DFT results

* perovskite ZnKF3: RPBE static dielectric constant ε0 11.9 [observed: static permittivity 8.6 (single crystal, infrared reflectivity at room temperature)]
* YInO3 (space group P63cm): revPBE+D3 static dielectric constant ε0 13.7 [observed: static permittivity 10 (295 K, impedance spectroscopy)]
* PrScO3 (space group Pnma): RPBE static dielectric constant ε0 30.6 [observed: PrScO3 (Pnma): static permittivity 29 (film, along b, microwave microscopy)]
* SrGa2O4 (strontium gallium oxide) (space group P2_1/c): PBE+D3 static dielectric constant ε0 10.6 [observed: static permittivity 9.2 (ceramic, microwave frequency, sintered at 1275 C)]